Computed values

Calculations on 2H-molybdenum ditelluride with optB88-vdW (remark: doubtful: it includes the strain energy of another functional's geometry) yield an energy of formation of -0.16 eV/atom. Experimentally, MoTe2 (P21/m) has a formation enthalpy of -84 kJ/mol (powder, 298.15 K, quoted from O'Hare and Hope).
With DFT-r2SCAN, we obtain for orthorhombic Nb₆SiC₂N₃ (space group #38) an energy of formation of -0.63 eV/atom.
Calculations on MnPSe3 (space group C2/m) with rev-vdW-DF2 yield an energy of formation of -0.20 eV/atom.
With r2SCAN+rVV10, we obtain for monoclinic SnSSe (space group #8) (remark: doubtful: it includes the strain energy of another functional's geometry) an energy of formation of -0.52 eV/atom.
With PBE+D3(BJ), we obtain for monoclinic NbW₃Se₃STe₄ (space group #6) an energy of formation of -0.40 eV/atom.
Calculations on a 2D sheet of rhombohedral nickel bromide (NiBr₂) (space group #166) (1 layer) with PET-OMat-S+D3(BJ) (machine-learned potential) yield an energy of formation of -0.57 eV/atom.
Calculations on trigonal CdHgZnS₃ (space group #156) with DFT-PBE yield an energy of formation of -0.52 eV/atom.
With PET-MAD-S 1.6 (machine-learned potential), we obtain for rhombohedral GST124 (GeSb₂Te₄) (space group #160) (remark: doubtful: it includes the strain energy of another functional's geometry) an energy of formation of -0.10 eV/atom. Measurements on GeSb2Te4 (layered tetradymite-like, R-3m) find a formation enthalpy of -79.14 kJ/mol (298 K, silver-saturated, extrapolated from 455-505 K, EMF of galvanic cells).
Calculations on rhombohedral PbSnSSe (space group #160) with vdW-DF-cx (remark: doubtful: it includes the strain energy of another functional's geometry) yield an energy of formation of -0.62 eV/atom.
Calculations on a 2D sheet of Ba₄ZrSn₃P₄Cl₄ with SevenNet-l3i5 (machine-learned potential) yield an energy of formation of -1.17 eV/atom.
With DFT-PBEsol, we obtain for orthorhombic GeSc₂SeTe₂S (space group #44) an energy of formation of -1.01 eV/atom.
With PBE+D3(BJ)+SOC, we obtain for La3In (space group Fm-3m) (remark: doubtful: it includes the strain energy of another functional's geometry) an energy of formation of -0.17 eV/atom.
With r2SCAN+rVV10, we obtain for rhombohedral ZrSSe (space group #160) (remark: doubtful: it includes the strain energy of another functional's geometry) an energy of formation of -1.53 eV/atom.
With MACE-MPA-0 (machine-learned potential), we obtain for monoclinic SnPtSe₄ (space group #12) (remark: doubtful: it includes the strain energy of another functional's geometry) an energy of formation of -0.33 eV/atom.
Calculations on rhombohedral TaVC₂ (space group #166) with DFT-PBE (remark: doubtful: it includes the strain energy of another functional's geometry) yield an energy of formation of -0.55 eV/atom.
Calculations on monoclinic Ta₄As₃P (space group #5) with DFT-PBE yield an energy of formation of -0.63 eV/atom.
Calculations on monoclinic GaAl₂N₃ (space group #8) with revPBE (remark: doubtful: it includes the strain energy of another functional's geometry) yield an energy of formation of -0.95 eV/atom.
With PET-OMAD-S (machine-learned potential), we obtain for In4AlP2As3 (space group C2) an energy of formation of -0.25 eV/atom.
Calculations on alpha′-Ag3In (space group Pm-3m) with PW91 (remark: doubtful: it includes the strain energy of another functional's geometry) yield an energy of formation of -0.03 eV/atom.
Calculations on α-nickel(II) sulfide (space group #194) with DFT-PBE yield an energy of formation of -0.28 eV/atom. When it is measured, the formation enthalpy is -92.8 kJ/mol (NiAs type, 298 K).
With DFT (LDA), we obtain for orthorhombic Ba₃Zr₂SnO₉ (space group #65) (remark: doubtful: it includes the strain energy of another functional's geometry) an energy of formation of -3.33 eV/atom.
With MACE-MPA-0 (machine-learned potential), we obtain for rhombohedral Pt₃PdSb₈ (space group #148) an energy of formation of -0.44 eV/atom.
With PET-OMat-S (machine-learned potential), we obtain for monoclinic Pt₂GeSi (space group #6) an energy of formation of -0.56 eV/atom.
With DFT-PBE, we obtain for orthorhombic ZrVP (space group #62) (remark: doubtful: it includes the strain energy of another functional's geometry) an energy of formation of -1.14 eV/atom.